First-principles data

Crystal	Symmetry	System	Theory	Remark	Result	expt.
CrFeCo2N4	Cm	-	DFT (r2SCAN)	-	DOS near EF (about ±0.2 eV) 0.684 states/eV per atom	-
Ge3As4	#159	-	SevenNet-l3i5 (machine-learned potential)	-	wavenumber of the lowest-lying optical phonon at the Brillouin zone centre (negative if imaginary) 36.87 1/cm	-
Mg3CdHgSSe4	#6	+2.4% equibiaxial strain in (001), other strain components zero	DFT (PBEsol)	-	average distance from each atom to its closest neighbor 2.586 Å; shortest Cd–X distance (X in the first shell) 2.622 Å; longest Cd bond length in the first coordination shell 2.672 Å	-
sylvanite AuAgTe4	-	-0.75% [010] uniaxial strain	PET-OMAD-S+D3(BJ) (machine-learned potential)	doubtful: it relaxed to a cell whose proportions differ from the given one's by over 8%	volume 24.3 Å3/atom	unstrained AuAgTe4 (P2/c): volume = 27.81 Å³/atom (diffraction)
NbWO4	#65	-	DFT (PBEsol)	-	volume 11.3 Å3/atom	-
TiSi2C3	#156	+2% [0001] uniaxial strain	DFT (PBE)	-	volume 11.5 Å3/atom	-
Pb2RuNbO6	#123	biaxial ε∥ = -1%, (001) plane	DFT (PBE)	-	ε⊥ (normal to the (001) plane) 0.638 %	-
baddeleyite (zirconium oxide)	-	-	DFT (LDA)	-	formation enthalpy -4.02 eV per atom	formation enthalpy = -258.5 kcal/mol (monoclinic, 298 K)
titanium orthosilicate	#44	at 7.5 GPa	DFT (LDA)	doubtful	hole effective mass (harmonic mean over directions) 1.661 m0	-
Sm2NiAsP	#194	-	DFT (PBE)	-	volume 21.3 Å3/atom	-
NbWS4	-	2D sheet	r²SCAN+SOC	-	DOS near EF (about ±0.2 eV) 0.395 states/eV per atom	-
ZrMoTi2O8	C222	-	hybrid DFT (HSE06)	-	magnetic moment per atom 0.17 μB/atom	-
Ga2AlNSb2	#44	-	DFT (PBE)	-	formation enthalpy -0.04 eV per atom	-
MgPd3	#65	-3.6% uniaxial deformation along [001], cell otherwise fixed	MACE-MPA-0 (machine-learned potential)	-	total energy per atom referenced to zero strain 12.61 meV per atom; σ (uniaxial, tension positive) -7.593 GPa	-
skutterudite iridium triantimonide	-	-0.8% [111] uniaxial strain	DFT (PBEsol)	-	theoretical smallest direct gap 0.175 eV	-
W3MoSe5Te3	#156	[11-20], [0001] shear strain component = +1.5%	rev-vdW-DF2	-	me* 0.48 m0	-
BiI2	#139	-	DFT (LDA)	-	theoretical E_gap 0.00 eV	-
galena (lead sulphide)	#225	-0.75% [001] uniaxial strain	DFT (PBEsol)	without LO-TO splitting	highest Γ-point phonon frequency 88 1/cm	unstrained PbS (Fm-3m): highest zone-centre phonon = 65.04 cm⁻¹ (300 K, zone-centre TO phonon)
LiGaTe2	R3m	-	PET-OMat-S (machine-learned potential)	-	bulk elastic modulus 24 GPa	-
CdZnO2	#115	-	DFT (PBEsol)	-	wavenumber of the lowest-lying optical phonon at the Brillouin zone centre (negative if imaginary) 93.58 1/cm	-
ε-iron monosilicide	-	-	DFT (r2SCAN)	-	volume 10.7 Å3/atom	-
MnFe2Al	#139	-	rVV10	-	largest local spin magnetic moment μ_spin 2.072 μB	-
TaVO5	I4mm	at 8 GPa	DFT (PBE)	-	theoretical E_gap 0.32 eV	-
Zn4PTe2Br	Pmm2	-	PET-MAD-S 1.6 (machine-learned potential)	-	formation enthalpy -0.56 eV per atom	-